With r2SCAN meta-GGA, we obtain for La6WO12 (R-3) a calculated bandgap energy of 3.59 eV. With DD-r2SCANH with spin-orbit coupling, we obtain for barium zinc oxysulfide (Cmcm, orthorhombic) a calculated bandgap energy of 4.05 eV. In experiments on BaZnOS (Cmcm), the band gap is 3.9 eV (powder, diffuse reflectance). Calculations on Bi2InO6 (P321) with r2SCAN meta-GGA yield a calculated bandgap energy of 0.00 eV. With HSE06 hybrid DFT, we obtain for LaY3S6 (P21/m) a calculated bandgap energy of 1.88 eV. Calculations on ZnSn(BO3)2 (R-3, rhombohedral) with HSE06 hybrid DFT yield a calculated bandgap energy of 5.17 eV. With HSE06 hybrid DFT, we obtain for Cu2MgSiTe4 (I-42m, tetragonal) a calculated bandgap energy of 1.56 eV. Calculations on BaCuS3 (P2_1/c, monoclinic) with r2SCANh yield a calculated bandgap energy of 1.50 eV. Calculations on ordered Ga0.5Al0.5Sb (I-42d, tetragonal) with r2SCAN+rVV10 yield a calculated bandgap energy of 1.10 eV. With r2SCAN+rVV10, we obtain for MnGa2 (P4/mmm, tetragonal) a calculated bandgap energy of 0.00 eV. Calculations on ordered InSb0.5P0.5 (I-42d, tetragonal) with HSE06 hybrid DFT yield a calculated bandgap energy of 0.76 eV. Calculations on MnSiO3 (C2/c) with r2SCAN meta-GGA yield a calculated bandgap energy of 2.63 eV. Calculations on brannerite-type cadmium metavanadate (C2/m, monoclinic) with r2SCAN meta-GGA yield a calculated bandgap energy of 2.57 eV. With HSE06 hybrid DFT, we obtain for K2NbF6 (P-3m1, trigonal) a calculated bandgap energy of 2.42 eV. Calculations on ZrFe6Ge4 (R-3m, rhombohedral) with r2SCAN meta-GGA yield a calculated bandgap energy of 0.00 eV. With r2SCANh, we obtain for KNbO3 (Pm-3m) a calculated bandgap energy of 2.72 eV. Calculations on SrBi2Ta2O9 (I4/mmm) with HSE06 hybrid DFT yield a calculated bandgap energy of 3.70 eV. In experiments on SrBi2Ta2O9 (Cmc21), the band gap is 3.94 eV (photoconductivity).